{"formula": "MgBe₃SeTe₃", "sg": "R3m, #160", "xc": "SG4", "electron effective mass [electron masses]": 0.36}
{"formula": "MnBO₃", "sg": "R-3c, #167", "xc": "GGA-PBEsol", "formation energy [eV per atom]": -2.0}
{"formula": "CoPdNi4", "sg": "C2/m", "case": "-1.5% uniaxial strain along [100]", "xc": "HSE06", "remark": "doubtful: the cells may be in different spin or electronic states, so their differences needn't come from the stated change", "magnetic moment [μB per atom]": 0.9}
{"formula": "ordered HgS₀.₂₅Se₀.₂₅Te₀.₅", "sg": "I-4, #82", "xc": "Stillinger-Weber (force field)", "elastic constant C44 [GPa]": 20.04, "Poisson's ratio (Hill average)": 0.347, "longitudinal speed of sound in a polycrystal [km/s]": 2.974, "transverse speed of sound in a polycrystal [km/s]": 1.439, "elastic Debye temperature [K]": 155.1}
{"formula": "ordered In₀.₅Ga₀.₅Cl₃", "sg": "C2, #5", "xc": "r2SCAN+D3(BJ)", "hole mass (harmonic mean over directions) [m_e]": 2.092, "shear modulus (Hill average) [GPa]": 10.90, "Young's modulus (Hill average) [GPa]": 27.63, "Poisson's ratio (Hill average)": 0.267}
{"formula": "Pd₃S", "sg": "Cmcm, #63", "case": "-2% biaxial strain in the (010) plane", "xc": "r2SCAN-L", "density of states within about 0.2 eV of the Fermi level [states/eV per atom]": 0.360}
{"formula": "CdRhF6", "sg": "R-3", "xc": "r²SCAN", "largest spin moment on one atom [μB]": 0.741}
{"formula": "Ca₂Zn₅Al₂", "sg": "P4/mmm, #123", "xc": "GGA-PBEsol", "calculated band gap [eV]": 0.0}
{"formula": "MnTe", "sg": "P63/mmc", "case": "+2% biaxial strain in the (0001) plane", "experiment": "unstrained MnTe (P63/mmc): volume 25.08 Å³/atom (diffraction)", "xc": "MACE-MPA-0 (machine-learned potential)", "volume [Å³ per atom]": 24}
{"formula": "IrF₄", "sg": "Fdd2, #43", "xc": "GGA-PBEsol", "volume [Å³ per atom]": 13}
{"formula": "CrCoPt₆", "sg": "P4mm, #99", "case": "-2% biaxial strain in the (001) plane", "xc": "r²SCAN", "strain normal to the (001) plane [%]": 2.192}
{"formula": "Sr₂CaPBi", "sg": "P4/mmm, #123", "case": "at 6 GPa", "xc": "HSE06", "lattice constant a [Å]": 5.499, "lattice constant c [Å]": 5.202, "density [g/cm³]": 4.806, "mean distance to the nearest neighbour [Å]": 2.897, "shortest distance from Ca to its first shell of neighbours [Å]": 2.601, "longest distance from Ca to its first shell of neighbours [Å]": 2.601}